Calculated properties

* hcp Mg in P63/mmc, -1.5% biaxial strain in the (10-10) plane: MEAM (force field) (remark: without LO-TO splitting) highest phonon wavenumber at q = 0 (without LO–TO splitting) 261 1/cm; vs experiment: unstrained Mg (hcp, P63/mmc): highest zone-centre phonon 7.23 THz (290 K, Γ3+ mode, from force-constant fit to measured phonon data)
* chalcopyrite CGSe in I-42d, +1.5% (001) biaxial strain: DFT (LDA) (remark: doubtful: the gap is so narrow that the bands may be crossed or inverted) calculated E_gap 0.1 eV; vs experiment: unstrained CuGaSe2 (chalcopyrite, I-42d): band gap 1.68 eV (300 K)
* moissanite-6H (carborundum): HSE06@PBE calculated E_gap 2.9 eV; vs experiment: band gap 3.0 eV (6H, 298 K)
* wurtzite aluminium arsenide, using the GaAs cell parameters: GFN1-xTB (tight binding) lowest optical phonon frequency at Γ (imaginary shown as negative) 55.59 1/cm
* SnSi2O6 in C222: HSE06@PBE calculated minimum vertical band gap 5.297 eV
* Ba2SnZrO6 (barium tin zirconium oxide) in P4/mmm: MACE-MPA-0 (machine-learned potential) mean atomic volume 15 A^3/atom
* intermetallic MnCo2NiAl4 in Cmmm, Cmmm site ordering, fraction of unlike pairs = 43%: SevenNet-l3i5 (machine-learned potential) energy difference ΔE with respect to the Pmmm ordered configuration 1.461 meV per atom
* rutile TiO2 in P42/mnm: DFT (LDA) mean atomic volume 10 A^3/atom; vs experiment: volume 10.41 Å³/atom (diffraction)